Computed values

Task: estimate the PET-MAD-S 1.6 (machine-learned potential) result for TaNb7N8 (Fmm2).
Answer: ΔE_f -1.4 eV/atom

When HfO2 (phase not stated) is measured, the formation enthalpy is -1113 kJ/mol (298 K).
Task: estimate the DFT-r2SCAN result for HfO2 (P42/nmc).
Answer: ΔE_f -3.8 eV/atom

Q: What does DFT-PBEsol give for ZnBeS2 (P-6m2)?
A: The ΔE_f is -0.6 eV/atom.

In experiments on SnTe (Fm-3m), the formation enthalpy is -60.7 kJ/mol, or -0.315 eV/atom (298 K).
Task: estimate the DFT-PBE result for rock-salt SnTe (Fm-3m).
Answer: ΔE_f -0.3 eV/atom

Q: What does DFT-PBEsol give for VHfO4 (Cmmm)?
A: The ΔE_f is -2.9 eV/atom.

Task: estimate the PBE+D4 result for Zn4SbB3O10 (Cm) (remark: doubtful: it includes the strain energy of another functional's geometry).
Answer: ΔE_f -1.8 eV/atom

Q: What does r2SCAN+D4 give for ordered In0.25Ga0.75Te (P3m1)?
A: The ΔE_f is -0.4 eV/atom.

Task: estimate the DFT-PBE result for Al4Ga2NAs5 (P3m1).
Answer: ΔE_f -0.4 eV/atom

Task: estimate the rSCAN result for SnPb (Pm-3m) (remark: doubtful: it includes the strain energy of another functional's geometry).
Answer: ΔE_f 0.2 eV/atom

Task: estimate the revTPSS result for AlY2Sc3N6 (Cm) (remark: doubtful: it includes the strain energy of another functional's geometry).
Answer: ΔE_f -1.7 eV/atom

Task: estimate the DFT-PBE result for Nb2SC (Imm2) (remark: doubtful: it includes the strain energy of another functional's geometry).
Answer: ΔE_f -0.7 eV/atom

Task: estimate the DFT-r2SCAN result for BiTiBaNaO6 (F-43m).
Answer: ΔE_f -2.3 eV/atom

Q: What does PBE+U give for Mn2SrSi2O7 (Cmcm)?
A: The ΔE_f is -2.9 eV/atom.

Task: estimate the r2SCAN+D3(BJ) result for PbBa2P2 (Cmc21) (remark: doubtful: it includes the strain energy of another functional's geometry).
Answer: ΔE_f -0.9 eV/atom

Q: What does PET-OMat-S (machine-learned potential) give for Hg5CdTe6 (C2)?
A: The ΔE_f is -0.2 eV/atom.

Task: estimate the SevenNet-0 (machine-learned potential) result for LaTe2 (Pmmn) (remark: doubtful: it includes the strain energy of another functional's geometry).
Answer: ΔE_f -1.4 eV/atom

When AlCo (Pm-3m) is measured, the formation enthalpy is -110.5 kJ/mol (cubic, 298 K).
Task: estimate the RPBE result for beta-AlCo.
Answer: ΔE_f -0.6 eV/atom

Experiment gives Ti2MgO5 (Cmcm) a formation enthalpy of -2509 kJ/mol (298 K, NIST-JANAF thermochemical tables).
Task: estimate the MACE-MPA-0 (machine-learned potential) result for pseudobrookite Ti2MgO5.
Answer: ΔE_f -3.2 eV/atom

When TiRu (Pm-3m) is measured, the formation enthalpy is -154 kJ/mol (calorimetry).
Q: What does DFT (LDA) give for B2 TiRu?
A: The ΔE_f is -0.8 eV/atom.

Task: estimate the PET-OMat-S (machine-learned potential) result for PbVCs2Br6 (Fm-3m).
Answer: ΔE_f -1.4 eV/atom

Q: What does MACE-MPA-0 (machine-learned potential) give for Al7Pt3 (Im-3m)?
A: The ΔE_f is -0.8 eV/atom.

Task: estimate the DFT (LDA) result for Al4NiAg2Ir (Pmm2) (remark: doubtful: it includes the strain energy of another functional's geometry).
Answer: ΔE_f -0.4 eV/atom

Q: What does DFT-PBE give for VCoSi2 (P21) (remark: doubtful: it includes the strain energy of another functional's geometry)?
A: The ΔE_f is -0.4 eV/atom.

Q: What does PET-OMat-S (machine-learned potential) give for V2NbTiN4 (P3m1)?
A: The ΔE_f is -1.2 eV/atom.